Computed values

[PET-MAD-S 1.6 (machine-learned potential)] Ga2NSb (#156): formation energy from the elements = -0.11 eV per atom
[PBE+D3(BJ)] W4SSe7 (#156): unit-cell parameter a = 3.261 Å, c-axis lattice parameter = 25.39 Å, crystal density = 9.377 g/cc, average nearest-neighbor distance ⟨dNN⟩ = 2.513 Å, minimum first-shell distance around S = 2.423 Å, maximum first-shell S–neighbour separation r_max = 2.423 Å
[PBE] GdAuIn (P-62m) (remark: doubtful): density of states within about 0.2 eV of the Fermi energy = 0.507 states/eV per atom, DOS spin polarization near EF = -25.13 %
[r²SCAN] ZrSiO4 (P-3m1): calculated lowest direct bandgap = 4.358 eV
[LDA] TiBrCl (#129): average volume per atom = 20.5 Å³/atom
[LDA] HfTiNbN3 (#164), +3% [0001] uniaxial strain, lateral dimensions fixed: density of states within about 0.4 eV of the Fermi energy = 0.412 states/eV per atom
[r2SCAN0] Pb2HfTiO6 (P4mm): calculated lowest direct bandgap = 4.198 eV
[HSE06@PBE] Zn2SSe (P3m1), +2% biaxial strain in the (0001) plane, other dimensions held: calculated electronic band gap = 2.45 eV
[r²SCAN] YLuSi2O7 (#5): electron band mass = 0.51 mₑ
[HSE06] InAlN2 (P3m1): calculated lowest direct bandgap = 1.963 eV [measured: Al0.5In0.5N (alloy, wurtzite, P63mc): optical gap = 2.56 eV (film, sputtered on sapphire, degenerate n-type 10^20-10^21 cm-3, Burstein-Moss shifted)]
[r²SCAN] Fe6Co5Ni (#65), +0.5% isotropic strain within the (001) plane: unit-cell parameter a = 4.039 Å, unit-cell parameter b = 12.11 Å, c-axis lattice parameter = 5.636 Å, crystal density = 8.291 g/cc, average nearest-neighbor distance ⟨dNN⟩ = 2.454 Å, minimum first-shell distance around Co = 2.451 Å
[r²SCAN] WMoS2Se2 (#6): hole eff. mass (directional harmonic avg.) = 0.779 mₑ
[PBEsol] CdZnSc4O8 (F-43m): electron band mass = 0.38 mₑ
[r²SCAN] antiperovskite Mn4N (Pm-3m) (remark: doubtful): average volume per atom = 12.7 Å³/atom [measured: volume = 11.57 Å³/atom (diffraction)]
[PBEsol] Ta2O4Se (#12), pressurized to 6 GPa: unit-cell parameter a = 8.674 Å, unit-cell parameter b = 7.368 Å, c-axis lattice parameter = 5.635 Å, crystal density = 5.939 g/cc, average nearest-neighbor distance ⟨dNN⟩ = 1.960 Å, mean Se-site bond distance (CN = 2) = 2.487 Å
[r²SCAN] Pt2LaZn (#123): density of states within about 0.2 eV of the Fermi energy = 0.369 states/eV per atom, average vF = 6.762 10⁵ m/s
[SCAN] SiPS3, two-dimensional crystal: CBM depth below vacuum = 3.98 eV
[r²SCAN] NaBiO2 (#11) (remark: doubtful: it includes the strain energy of another functional's geometry): formation energy from the elements = -1.37 eV per atom
[LDA] Hf3V2N5 (#71) (remark: doubtful): highest spin magnetic moment among all atomic sites = 0.000 Bohr magnetons
[revPBE] Ni2In3 (#164): average volume per atom = 18.8 Å³/atom [measured: volume = 17.65 Å³/atom (diffraction)]
[PBEsol] SiGe (P63mc), -1.5% biaxial strain in the (0001) plane: energy difference ΔE with respect to the unstrained lattice = 6.299 meV/atom, mean biaxial stress (tension positive) = -3.180 GPa
[r²SCAN] ScIn3N4 (Cm): mean In-site bond distance (CN = 4) = 2.167 Å
[PBE+D3] HgZn3S4 (Pm), at 6 GPa: average volume per atom = 19.8 Å³/atom
[GW (G0W0 from PBE)] wurtzite ZnSe (#186): calculated electronic band gap = 2.40 eV [measured: band gap = 2.8 eV (wurtzite)]
[SevenNet-0 (machine-learned potential)] HfZrSi2O8 (#6): average volume per atom = 11.0 Å³/atom
[PET-OMat-S (machine-learned potential)] Ti4Ni3P8 (#115), -2.4% isotropic strain within the (001) plane: energy difference ΔE with respect to the unstrained lattice = 11.89 meV/atom, mean biaxial stress (tension positive) = -6.146 GPa
[PET-OMAD-S (machine-learned potential)] CSi3 (#156) (remark: without LO-TO splitting): highest phonon wavenumber at q = 0 (without LO–TO splitting) = 698 1/cm
[PET-MAD-S 1.6 (machine-learned potential)] Pb4C3Ge (#38): lowest zone-centre optic mode frequency (negative when imaginary) = 35.73 1/cm
[MACE-MPA-0 (machine-learned potential)] ScSr2TaO6 (#25): average volume per atom = 13.8 Å³/atom
[r²SCAN] Ag2CuAl (#25), in the Ag2CuSn lattice: density of states within about 0.2 eV of the Fermi energy = 0.322 states/eV per atom
[r²SCAN] ZrSi2O6 (C222), at 8 GPa: calculated electronic band gap = 5.45 eV
[PW91] Fe2Co2Pd3Ni (#10), -1.6% isotropic strain within the (001) plane: total magnetic moment per atom = 1.43 μB/atom